First-principles data

Calculations on CdMg₂N₂ (space group P3̄m1) with HSE06 yield a theoretical E_g of 1.46 eV.

With PBEsol, we obtain for Ti₃NbH₈ (space group Pm3̄m) a v_L (polycrystal) of 6.046 km/s, a transverse sound velocity v_t of the polycrystalline aggregate of 1.402 km/s and a Debye temperature (elastic) of 247.3 K.

With LDA, we obtain for MgHgS2 (space group P-4m2) (-2% biaxial strain in the (001) plane) a theoretical smallest valence-to-conduction band gap at the same k-point of 1.034 eV.

Calculations on antifluorite Mg₂Si (+1% [111] uniaxial strain) with RPBE yield an atomic volume of 22.1 Å^3/atom. In the lab, unstrained Mg2Si (Fm-3m) shows a volume of 21.34 Å³/atom (diffraction).

With PBEsol, we obtain for AgAu (space group P3m1) a formation energy per atom of -0.03 eV/atom. In experiments on Ag0.5Au0.5 (alloy, Fm-3m), the formation enthalpy is -0.95 kcal/mol (solid solution).

With PBEsol, we obtain for MgO (space group Fm-3m) (+2.4% biaxial strain in the (001) plane, other dimensions held) an E_strained − E_unstrained of 11.71 meV atom⁻¹ and an avg. in-plane stress (+ = tension) of 7.867 GPa.

Calculations on CaBe₂Sb₂ (space group P3̄m1) with HSE06@PBE yield a theoretical smallest valence-to-conduction band gap at the same k-point of 1.789 eV.

With r2SCAN, we obtain for β-NaN₃ (+2% [0001] uniaxial strain) an electron effective mass of 1.49 m0.

Calculations on GeSi3 (space group P-4m2) (+1.5% shear strain between [110] and [001]) with GW (G0W0@PBE) yield a theoretical smallest valence-to-conduction band gap at the same k-point of 1.083 eV.

Calculations on ordered GaP₀.₅Sb₀.₅ (space group I4̄2d) with PET-OMAD-S (machine-learned potential) (remark: without LO-TO splitting) yield a top zone-centre optical mode of 349 1/cm.

With PET-OMAD-S (machine-learned potential), we obtain for Na₃AgBr₄ (space group Pm3̄m) an atomic volume of 24.9 Å^3/atom.

Calculations on alpha-Sn (space group Fd3̄m) (biaxially strained by +2.4% in the (111) plane) with PBEsol yield a density of states within about 0.2 eV of the Fermi energy of 0.096 states/eV per atom, an E_strained − E_unstrained of 9.487 meV atom⁻¹ and an avg. in-plane stress (+ = tension) of 1.840 GPa.

Calculations on ordered Sn₀.₅Si₀.₅O₂ (space group I4̄) (in the GeSiO₄ lattice) with PBEsol yield an electron effective mass of 0.53 m0.

Calculations on Hf₂CN (space group R3̄m) with PBEsol yield a cell parameter a of 3.224 angstrom, a c-axis lattice parameter of 15.79 angstrom, a mass density of 13.43 g/cc and a mean NN distance of 2.274 angstrom.

Calculations on TiRuPtSi₂ (space group I4̄m2) with PBEsol yield a lowest zone-center optical phonon frequency (negative if imaginary) of 85.46 1/cm.

Calculations on rock-salt TiN (space group Fm-3m) (-1.2% uniaxial strain along [110]) with MEAM (force field) yield a lowest zone-center optical phonon frequency (negative if imaginary) of 535.4 1/cm.

Calculations on Zr₂Ni (space group I4/mcm) with PBEsol yield a formation energy per atom of -0.35 eV/atom. As measured, Zr2Ni (I4/mcm) has a formation enthalpy of -93.61 kJ/mol (298 K, direct synthesis calorimetry).

With PBEsol, we obtain for ThCr2Si2-type LaCo2Si2 (space group I4/mmm) a density of states within about 0.2 eV of the Fermi energy of 0.779 states/eV per atom, a Hill-averaged shear modulus G_H of 79.31 GPa, a Young's modulus (Voigt–Reuss–Hill average) of 198.2 GPa, a c11 of 239.8 GPa, a c12 of 84.32 GPa and a c13 of 100.9 GPa.

With PBEsol, we obtain for HfZr2C3 (space group I4/mmm) (on the lattice of HfTa2C3) a mean NN distance of 2.235 angstrom and a ⟨d_NN⟩ (Zr site, 6-fold coordination) of 2.247 angstrom.

Calculations on T2-MgAl₂C₂ (space group P3̄m1) (biaxially strained by -1.6% in the (112̄0) plane) with PBEsol yield a v_L (polycrystal) of 9.754 km/s, a transverse sound velocity v_t of the polycrystalline aggregate of 5.830 km/s and a Debye temperature (elastic) of 861.1 K.

Calculations on TiNbC (space group P3m1) with PET-OMat-S (machine-learned potential) yield an atomic volume of 13.8 Å^3/atom.

With PBEsol, we obtain for rock salt HfN (+3% [001] uniaxial strain) a density of states within about 0.2 eV of the Fermi energy of 0.310 states/eV per atom, an average electron speed at the Fermi level of 10.58 10⁵ m/s, a ħω_p (directional average) of 9.159 eV, an ω_p (basal plane) of 9.279 eV, a Drude plasma frequency for light polarized along c of 8.912 eV and an orientationally averaged ρλ figure of merit of 6.620 10⁻¹⁶ Ω m². When HfN (Fm-3m) is measured, the plasma energy is 8.01 eV (film, 295 K, Drude-Lorentz fit to published optical spectra) and the plasma energy is 8.09 eV (film, 295 K, Drude-Lorentz fit to published optical spectra).

With PBEsol, we obtain for Heusler ScPd₂In (space group Fm3̄m) a density of states within about 0.2 eV of the Fermi energy of 0.491 states/eV per atom, an average electron speed at the Fermi level of 6.450 10⁵ m/s, a Hill-averaged shear modulus G_H of 42.22 GPa, a Young's modulus (Voigt–Reuss–Hill average) of 114.8 GPa, a c11 of 163.1 GPa and a c12 of 123.3 GPa.

With revTPSS, we obtain for B2NAs (space group P-4m2) (+2% biaxial strain in the (100) plane) an atomic volume of 9.9 Å^3/atom.